Computed values

Task: estimate the DFT-PBE result for AlScO3 (#148) (remark: doubtful).
Answer: orientationally averaged effective hole mass (harmonic average) 2.004 m_e

Q: What does DFT-PBEsol give for ordered GeS0.75Se0.25 (#166)?
A: The lattice parameter a is 3.816 Å, the lattice parameter c is 37.33 Å, the volumetric mass density is 4.927 g/cm^3 and the average nearest-neighbor distance ⟨d_NN⟩ is 2.687 Å.

Q: What does r2SCAN+rVV10 give for Nb4HfN5 (#71) (at p = 5 GPa)?
A: The near-Fermi-level density of states (DOS, window half-width ≈ 0.2 eV) is 0.332 states/eV per atom.

Task: estimate the DFT (r2SCAN) result for CrSb2 (#43).
Answer: near-Fermi-level density of states (DOS, window half-width ≈ 0.4 eV) 0.255 states/eV per atom and largest on-site spin moment 3.110 μB
In experiments on CrSb2 (marcasite, Pnnm), the ordered moment is 1.94 μB (for Cr, neutron diffraction).

Task: estimate the DFT-PBEsol result for Co3Ni2Si10 (C2/m) (-3% biaxial strain in the (001) plane).
Answer: theoretical energy band gap 0.00 eV

Task: estimate the DFT (LDA) result for rutile SnO2 (#136) (under uniaxial strain of +3% in the [001] direction).
Answer: m_e* 0.16 m_e
When unstrained SnO2 (P42/mnm) is measured, the electron mass is 0.3 m_e (density-of-states).

Task: estimate the TPSS result for SnSi5C6 (#156) (-0.8% (0001) biaxial strain).
Answer: orientationally averaged effective hole mass (harmonic average) 0.592 m_e

Q: What does DFT (r2SCAN) give for cubic KCdF3 (Pm-3m)?
A: The V/N is 16.9 Å^3/atom.
In the lab, KCdF3 (Pnma) shows a volume of 16.13 Å³/atom (diffraction).

Q: What does DFT-PBEsol give for beta-quartz SiO2?
A: The m_e* is 0.53 m_e.
Measurements on SiO2 (amorphous) find an electron mass of 0.5 m_e (film, tunnelling effective mass, thermally grown thin oxide, Fowler-Nordheim tunnelling).

Task: estimate the PBE+D3(BJ) result for α-AlLiO2 (-1% (0001) biaxial strain) (remark: without LO-TO splitting).
Answer: maximum zone-center phonon frequency (no LO-TO splitting) 732 cm^-1

Task: estimate the revTPSS result for Ti2SnPbO6 (#123) (lattice fixed to that of PbSnZr2O6) (remark: doubtful).
Answer: m_e* 0.70 m_e

Task: estimate the HSE06+D3(BJ) result for CdMgH3F (#38).
Answer: theoretical E_g^dir 3.555 eV